Calculated properties

WNi2 intermetallic (Cmcm) was studied in HISS, where its min. optical phonon freq. at Γ (imag. as negative) equals 119.7 cm-1.
Within DFT-PBEsol, Hf2C (hafnium carbide) (P-3m1) is found to have a min. optical phonon freq. at Γ (imag. as negative) of 131.2 cm-1.
Experiment gives LuNiSb (F-43m) at ambient pressure a thermal conductivity of 5.9 W/(m K) (polycrystal, 300 K, less the electrons' part, laser flash). MgAgAs-type LuNiSb (at 12 GPa) was studied in DFT-r2SCAN, where its min. optical phonon freq. at Γ (imag. as negative) equals 185.8 cm-1, its orientation-averaged phonon thermal conductivity at 300 K equals 20.75 W m-1 K-1 and its Tr(κL)/3 at 300 K with zero isotopic mass variance equals 21.12 W m-1 K-1.
TiMnRhGe (titanium manganese rhodium germanide) (F-43m) (+1.6% (001) biaxial strain, out-of-plane dimension fixed) was studied in DFT-PBEsol, where its min. optical phonon freq. at Γ (imag. as negative) equals 198.6 cm-1.
Within DFT-PBEsol, CsLiSnBr4Cl2 (C2) ((001) biaxial strain, ε = -3%) is found to have a min. optical phonon freq. at Γ (imag. as negative) of 29.90 cm-1.
Within GFN1-xTB (tight binding), ordered WS0.75Se1.25 (P3m1) ((0001) biaxial strain, ε = +2.4%) is found to have a min. optical phonon freq. at Γ (imag. as negative) of 14.73 cm-1.
Na2ScBiS4 (sodium scandium bismuth sulfide) (P2/m) was studied in DFT-HSE06, where its min. optical phonon freq. at Γ (imag. as negative) equals 73.63 cm-1.
GePTe3 (R-3) ((0001) biaxial strain, ε = -3%) was studied in r²SCAN+D3(BJ) (remark: doubtful: it relaxed to a cell whose proportions differ from the given one's by over 8%), where its min. optical phonon freq. at Γ (imag. as negative) equals 19.12 cm-1.
GaAlB2P4 (Amm2) ((001) biaxial strain, ε = -3%) was studied in DFT-HSE06, where its min. optical phonon freq. at Γ (imag. as negative) equals 105.0 cm-1.
Within PET-OMat-S (machine-learned potential), In2AgSn2 intermetallic (P3m1) (remark: doubtful: it relaxed to a cell whose proportions differ from the given one's by over 8%) is found to have a min. optical phonon freq. at Γ (imag. as negative) of 44.72 cm-1.
Within MACE-MPA-0 (machine-learned potential), TiNi5 intermetallic (Cmmm) (uniaxial strain ∥ [001]: -3%, transverse dimensions constant) is found to have a min. optical phonon freq. at Γ (imag. as negative) of 151.7 cm-1.
AuSiP2 (P-4m2) was studied in PET-OMat-S (machine-learned potential), where its min. optical phonon freq. at Γ (imag. as negative) equals 90.11 cm-1.
Ni2B (I4/mcm) (+2% biaxial strain in the (001) plane, other dimensions held) was studied in HSE03, where its min. optical phonon freq. at Γ (imag. as negative) equals 115.1 cm-1.
CsRbPdCl4 (cesium rubidium palladium chloride) (Pmmm) was studied in DFT-HSE06, where its min. optical phonon freq. at Γ (imag. as negative) equals 51.01 cm-1.
MgNb2Ti intermetallic (P4/mmm) was studied in DFT-r2SCAN, where its min. optical phonon freq. at Γ (imag. as negative) equals 89.32 cm-1.
Within DFT-r2SCAN, La2AgMg (Amm2) is found to have a min. optical phonon freq. at Γ (imag. as negative) of 67.13 cm-1.
Within r²SCAN+D3(BJ), Ba4SbTe2I (I4/mmm) is found to have a min. optical phonon freq. at Γ (imag. as negative) of 39.99 cm-1.
Within vdW-DF-C09, half-Heusler TiIrAs (F-43m) (at 2 GPa) is found to have a min. optical phonon freq. at Γ (imag. as negative) of 207.8 cm-1.
Within DFT-r2SCAN, BaSrAg2S2Se (Cm) (at 2 GPa) is found to have a min. optical phonon freq. at Γ (imag. as negative) of 57.36 cm-1, an average electronic part of the relative permittivity of 6.279 and an isotropically averaged refractive index n(λ → ∞) of 2.506.
Ni2As (Fm-3m) was studied in MACE-MPA-0 (machine-learned potential), where its min. optical phonon freq. at Γ (imag. as negative) equals 176.8 cm-1.
SrPdSb (P-6m2) was studied in DFT-PBEsol, where its min. optical phonon freq. at Γ (imag. as negative) equals 89.15 cm-1.
Hf2ZrN (hafnium zirconium nitride) (Cmmm) (+2.4% axial strain in the [010] direction) was studied in DFT-PBEsol, where its min. optical phonon freq. at Γ (imag. as negative) equals 117.2 cm-1.
Ca2Pd3Al intermetallic (R-3m) was studied in DFT-r2SCAN, where its min. optical phonon freq. at Γ (imag. as negative) equals 87.21 cm-1.
Within DFT-PBEsol, TiTa2NbC4 (titanium tantalum niobium carbide) (P4/mmm) is found to have a min. optical phonon freq. at Γ (imag. as negative) of 116.1 cm-1, a phonon-limited basal-plane resistivity at 300 K of 17.39 uOhm cm, a phonon-limited resistivity along the c axis at 300 K of 16.78 uOhm cm, an electron-phonon coupling constant λ of 0.632 and an average distance an electron travels between collisions at 300 K of 5.173 nm.
Mg2OS (Pmmn) (at 4 GPa) was studied in DFT-PBEsol, where its min. optical phonon freq. at Γ (imag. as negative) equals 123.6 cm-1, its orientation-averaged phonon thermal conductivity at 300 K equals 11.51 W m-1 K-1 and its Tr(κL)/3 at 300 K with zero isotopic mass variance equals 11.96 W m-1 K-1.
Ti3Nb2Zn intermetallic (Cmmm) was studied in DFT-PBEsol, where its min. optical phonon freq. at Γ (imag. as negative) equals 106.2 cm-1.
Within PET-OMAD-S (machine-learned potential), Cd3SnS3Te (R3m) is found to have a min. optical phonon freq. at Γ (imag. as negative) of 45.81 cm-1.
NiAuIn intermetallic (Imma) was studied in SevenNet-0 (machine-learned potential) (remark: doubtful: it relaxed to a cell whose proportions differ from the given one's by over 8%), where its min. optical phonon freq. at Γ (imag. as negative) equals 12.61 cm-1.
Sc4S (scandium sulfide) (R-3m) (at 2 GPa) was studied in DFT-PBEsol, where its min. optical phonon freq. at Γ (imag. as negative) equals 82.21 cm-1.
Within r²SCAN+D3(BJ), CdI2-type vanadium(II) iodide is found to have a min. optical phonon freq. at Γ (imag. as negative) of 90.49 cm-1.
Y2AlInI8 (P-1) was studied in r²SCAN+rVV10, where its min. optical phonon freq. at Γ (imag. as negative) equals 17.22 cm-1.
Within DFT-r2SCAN, ZrFeNiSi2 (I-4m2) is found to have a min. optical phonon freq. at Γ (imag. as negative) of 165.7 cm-1.